Calculated properties

When Sr$_2$CuO$_3$ [#71] is calculated with DFT (r2SCAN), the a-axis lattice constant is 3.516 Å, the b-axis lattice constant is 3.934 Å, the c-axis lattice parameter is 12.62 Å, the crystal density is 5.456 g/cm3, the mean nearest-neighbour (NN) spacing is 2.138 Å and the minimum first-shell coordination distance d$_{min}$ of Sr is 2.513 Å. Experiment gives it a = 12.709, b = 3.914, c = 3.499 Å (orthorhombic, linear Cu-O chains, powder X-ray diffraction, on the paper's own axes). We ran HSE06+D3 on SnCl$_3$Br [#31] (remark: doubtful: two programs disagree under rev-vdW-DF2) and found that its a-axis lattice constant is 8.072 Å. We ran DFT (r2SCAN) on Ag$_6$Si$_2$O$_7$ [#13] and found that its a-axis lattice constant is 7.952 Å, its b-axis lattice constant is 5.286 Å, its c-axis lattice parameter is 10.59 Å, its crystal density is 6.724 g/cm3, its mean nearest-neighbour (NN) spacing is 1.876 Å and its minimum first-shell coordination distance d$_{min}$ of Ag is 2.179 Å. As measured, it has a density of 6.58 g/cm³ (monoclinic, single crystal). When Zr$_4$Pt$_4$SnGeSi$_2$ [#6] (uniaxially strained by -2.4% along [001]) is calculated with hybrid DFT (HSE06), the a-axis lattice constant is 7.572 Å, the b-axis lattice constant is 4.399 Å, the c-axis lattice parameter is 7.384 Å, the crystal density is 9.921 g/cm3, the mean nearest-neighbour (NN) spacing is 2.605 Å and the minimum first-shell coordination distance d$_{min}$ of Ge is 2.658 Å. When CaCu$_2$O$_3$ [#59] is calculated with DFT (r2SCAN), the a-axis lattice constant is 4.074 Å, the b-axis lattice constant is 10.12 Å, the c-axis lattice parameter is 3.548 Å, the crystal density is 4.885 g/cm3, the mean nearest-neighbour (NN) spacing is 1.926 Å and the minimum first-shell coordination distance d$_{min}$ of O is 1.855 Å. In the lab, it shows a = 9.946, b = 4.079, c = 3.46 Å (on the paper's own axes). When C$_{20}$H$_{10}$N$_2$ [#2] is calculated with r2SCAN+D3(BJ), the a-axis lattice constant is 3.769 Å, the b-axis lattice constant is 12.64 Å, the c-axis lattice parameter is 13.42 Å, the crystal density is 1.452 g/cm3, the mean nearest-neighbour (NN) spacing is 1.171 Å and the minimum first-shell coordination distance d$_{min}$ of C is 1.081 Å. In experiments on it, a = 3.79, b = 12.861, c = 13.503 Å (100 K, X-ray diffraction, on the paper's own axes). We ran DFT (r2SCAN) on SnGe5Se12 [C2] (-1% uniaxial strain along [100]) and found that its a-axis lattice constant is 12.32 Å, its b-axis lattice constant is 7.482 Å, its c-axis lattice parameter is 13.60 Å, its crystal density is 4.239 g/cm3, its mean nearest-neighbour (NN) spacing is 2.377 Å and its minimum first-shell coordination distance d$_{min}$ of Sn is 2.553 Å. We ran DFT (r2SCAN) on Ge$_7$Si$_6$C$_3$ [#160] (P = 3 GPa) and found that its a-axis lattice constant is 3.606 Å, its c-axis lattice parameter is 72.28 Å, its crystal density is 4.364 g/cm3, its mean nearest-neighbour (NN) spacing is 2.158 Å, its minimum first-shell coordination distance d$_{min}$ of C is 1.974 Å and its distance from C to its farthest first-shell neighbor is 2.163 Å. When C$_{14}$H$_{24}$Si$_2$ [#12] is calculated with HSE06+D3, the a-axis lattice constant is 13.91 Å, the b-axis lattice constant is 10.52 Å, the c-axis lattice parameter is 5.583 Å, the crystal density is 1.057 g/cm3, the mean nearest-neighbour (NN) spacing is 1.133 Å and the lattice parameter β (conventional cell) is 107.1 deg. In the lab, C14H24Si2 (C2/m) shows a = 14.083, b = 10.649, c = 5.723 Å (single crystal, 173 K, single-crystal X-ray diffraction, on the paper's own axes). We ran r2SCAN+rVV10 on Pb$_2$SnS$_3$ [#38] (uniaxially strained by -1.5% along [001]) and found that its a-axis lattice constant is 12.60 Å, its b-axis lattice constant is 4.114 Å, its c-axis lattice parameter is 11.51 Å, its crystal density is 7.002 g/cm3, its mean nearest-neighbour (NN) spacing is 2.645 Å and its minimum first-shell coordination distance d$_{min}$ of Sn is 2.523 Å. We ran hybrid DFT (HSE06) on monoclinic Cu4Ge2TeSSe4 [Cm, No. 8] (-1% biaxial strain in the (010) plane) and found that its a-axis lattice constant is 6.812 Å, its b-axis lattice constant is 11.92 Å, its c-axis lattice parameter is 12.93 Å, its crystal density is 5.535 g/cm3, its mean nearest-neighbour (NN) spacing is 2.363 Å and its minimum first-shell coordination distance d$_{min}$ of Te is 2.533 Å. When Pb3MoO6 [C2/m] is calculated with hybrid DFT (HSE06), the a-axis lattice constant is 9.929 Å, the b-axis lattice constant is 5.775 Å, the c-axis lattice parameter is 6.369 Å, the crystal density is 8.710 g/cm3, the mean nearest-neighbour (NN) spacing is 2.067 Å and the lattice parameter β (conventional cell) is 121.9 deg. We ran DFT (r2SCAN) on TaNbVN$_3$ [#156] and found that its a-axis lattice constant is 2.891 Å, its c-axis lattice parameter is 8.406 Å, its crystal density is 10.01 g/cm3, its mean nearest-neighbour (NN) spacing is 2.162 Å, its minimum first-shell coordination distance d$_{min}$ of N is 2.112 Å and its distance from N to its farthest first-shell neighbor is 2.219 Å. We ran DFT (r2SCAN) on ZnWN$_2$ [#186] (P = 5 GPa) and found that its a-axis lattice constant is 2.904 Å, its c-axis lattice parameter is 11.43 Å, its crystal density is 11.03 g/cm3, its mean nearest-neighbour (NN) spacing is 1.981 Å, its minimum first-shell coordination distance d$_{min}$ of W is 2.072 Å and its distance from W to its farthest first-shell neighbor is 2.148 Å. When MoPt4 [I4/m] (+2.4% biaxial strain in the (001) plane) is calculated with DFT (r2SCAN), the a-axis lattice constant is 6.392 Å, the c-axis lattice parameter is 3.805 Å, the crystal density is 18.71 g/cm3, the mean nearest-neighbour (NN) spacing is 2.745 Å, the minimum first-shell coordination distance d$_{min}$ of Mo is 2.751 Å and the distance from Mo to its farthest first-shell neighbor is 2.868 Å. We ran r2SCAN+D3(BJ) on C$_8$H$_8$O$_2$Te$_2$ [#2] (P = 6 GPa) and found that its a-axis lattice constant is 3.397 Å, its b-axis lattice constant is 5.470 Å, its c-axis lattice parameter is 9.951 Å, its crystal density is 3.570 g/cm3, its mean nearest-neighbour (NN) spacing is 1.243 Å and its minimum first-shell coordination distance d$_{min}$ of O is 1.257 Å.